{"formula": "PbFCl-type CaFCl", "case": "-1.2% (001) biaxial strain", "measured": "unstrained CaFCl (P4/nmm): volume = 17.23 Å³/atom (diffraction)", "xc": "PET-OMAD-S (machine-learned potential)", "mean atomic volume [Å³/atom]": 16.5}
{"formula": "triclinic C20H18F2N2O4", "sg": "P-1", "case": "P = 0.5 GPa", "xc": "HSE06+D3(BJ)", "remark": "doubtful: the cell isn't fully relaxed", "softest optical mode frequency at q = 0 (negative if unstable) [cm-1]": 43.70}
{"formula": "tetragonal TiNi4Ga3", "sg": "I4/mmm", "xc": "MACE-MPA-0 (machine-learned potential)", "c44 [GPa]": 80.72, "Poisson's ratio (Hill)": 0.391, "v_L (polycrystal) [km s⁻¹]": 5.060, "speed of sound (shear waves, polycrystal) [km s⁻¹]": 2.142, "Debye temperature from elastic constants [K]": 309.8}
{"formula": "rhombohedral PdIn2SnO6", "sg": "R3", "xc": "HSE06", "computed energy gap [eV]": 0.00}
{"formula": "tetragonal PbSnZnS3", "sg": "I4mm", "xc": "HSEsol+SOC", "computed minimum direct band gap [eV]": 1.102}
{"formula": "monoclinic CsTiSe2", "sg": "C2/c", "case": "(100) in-plane biaxial strain of -3%, no out-of-plane cell relaxation", "xc": "WC", "net magnetization [μB/atom]": 0.25}
{"formula": "monoclinic Ir2Ni", "sg": "C2/m", "xc": "PBEsol", "electronic density of states near the Fermi level (within about 0.2 eV) [states/eV per atom]": 1.595, "maximum site-projected spin moment [μ_B]": 0.016}
{"formula": "KLiMnO2", "sg": "C2/m", "case": "spins alternating (010) planes", "xc": "HISS", "net magnetization [μB/atom]": 0.00}
{"formula": "In2GaBNP3", "sg": "P1", "case": "+1% biaxial strain in the (010) plane", "xc": "HSE06", "computed minimum direct band gap [eV]": 0.780, "ΔE vs. the undeformed cell [meV per atom]": 2.145, "direction-averaged in-plane stress σ_ip (positive for tension) [GPa]": 2.019}
{"formula": "rhombohedral Ti3AlTe6", "sg": "R-3", "xc": "PBEsol", "E_form [eV per atom]": -0.61}
{"formula": "orthorhombic Al3In3P2N3Sb", "sg": "Pmm2", "xc": "OFR2", "E_form [eV per atom]": -0.31}
{"formula": "monoclinic NiAuSn2", "sg": "P21/m", "xc": "PBEsol+DMFT", "maximum PM-phase persistent d-shell moment [μ_B]": 0.020, "maximum equal-time d-shell moment [μ_B]": 0.947, "quasiparticle mass enhancement 1/Z": 1.094}
{"formula": "tetragonal YFeIrSi2", "sg": "I-4m2", "case": "(001) in-plane biaxial strain of +2%, no out-of-plane cell relaxation", "xc": "HSE06", "computed energy gap [eV]": 0.00}
{"formula": "orthorhombic Pb2CdSnTe4", "sg": "Cccm", "case": "-0.8% axial strain in the [100] direction", "xc": "HSE06", "electronic density of states near the Fermi level (within about 0.4 eV) [states/eV per atom]": 0.039}
{"formula": "tetragonal Fe4IrAl5", "sg": "P4/mmm", "xc": "PBEsol+SOC", "net magnetization [μB/atom]": 0.25}
{"formula": "cubic chromium trihydride", "sg": "Pm-3m", "xc": "PBEsol", "cell parameter a [Å]": 2.708, "mass per unit volume [g/cm3]": 4.600, "mean nearest-neighbour (NN) spacing [Å]": 1.915}
{"formula": "monoclinic PtFe4Ni3", "sg": "C2", "xc": "r²SCAN", "electronic density of states near the Fermi level (within about 0.2 eV) [states/eV per atom]": 0.764, "degree of spin polarisation around E_F [%]": -64.66, "maximum site-projected spin moment [μ_B]": 3.066}
{"formula": "monoclinic Mn2GeCl6", "sg": "C2/m", "case": "+−+− spin arrangement", "xc": "rVV10", "mean nearest-neighbour (NN) spacing [Å]": 2.566}
{"formula": "LuAlH6", "sg": "R-3m", "case": "at 8 GPa", "xc": "optPBE-vdW", "mean atomic volume [Å³/atom]": 7.5}
{"formula": "tetragonal LaCoAs", "sg": "I41md", "xc": "r²SCAN", "c33 [GPa]": 171.9, "c44 [GPa]": 36.00, "Poisson's ratio (Hill)": 0.334, "v_L (polycrystal) [km s⁻¹]": 4.649, "speed of sound (shear waves, polycrystal) [km s⁻¹]": 2.319, "Debye temperature from elastic constants [K]": 283.9}
{"formula": "rhombohedral Na3Ag3As2", "sg": "R-3m", "xc": "r²SCAN", "hole effective mass (harmonic mean over directions) [mₑ]": 0.290}
{"formula": "hexagonal BaSb", "sg": "P63/mmc", "xc": "SCAN+rVV10", "mean atomic volume [Å³/atom]": 43.0}
{"formula": "zircon-type hafnium silicate", "case": "-0.5% axial strain in the [001] direction", "xc": "HSE06", "ΔE vs. the undeformed cell [meV per atom]": 0.387, "uniaxial stress σ (positive in tension) [GPa]": -2.141}
{"formula": "Sc4O", "sg": "Cmce", "xc": "PBEsol", "mean atomic volume [Å³/atom]": 18.6}